Within r2SCAN+rVV10, lead(II) oxide (PbO) (space group Fmm2) is found to have a cell volume per atom of 21.2 Å^3/atom. Experimentally, PbO (P4/nmm) has a volume of 19.67 Å³/atom (182 K, diffraction).
Within r²SCAN, Sr3Mg2Al7 (space group R-3m) is found to have a cell volume per atom of 23.1 Å^3/atom.
Zr3TeBr7 (space group P3m1) was studied in r2SCAN+rVV10, where its cell volume per atom equals 30.2 Å^3/atom.
YW2Fe10 (space group Immm) was studied in r²SCAN, where its cell volume per atom equals 13.7 Å^3/atom.
TiSn2 (space group I4/mcm) was studied in r²SCAN, where its cell volume per atom equals 23.3 Å^3/atom.
Within r²SCAN, Ce3Pb2Sn5 (space group Cmmm) is found to have a cell volume per atom of 28.4 Å^3/atom.
Within r2SCAN+rVV10, AuSiTe (space group Pnma) is found to have a cell volume per atom of 25.9 Å^3/atom.
SrIr2Ga2 (space group Fddd) was studied in r²SCAN, where its cell volume per atom equals 20.4 Å^3/atom.
LaPdCuSn2 (space group P21/m) was studied in r²SCAN, where its cell volume per atom equals 22.1 Å^3/atom.
Within r²SCAN, VNi2Rh (space group Pmmn) is found to have a cell volume per atom of 11.8 Å^3/atom.
Within r2SCAN+U, Ra3Y2Cu2PtO10 (space group C2/m) is found to have a cell volume per atom of 14.9 Å^3/atom.
Pd3Pt (space group I4/mmm) was studied in r²SCAN, where its cell volume per atom equals 15.0 Å^3/atom.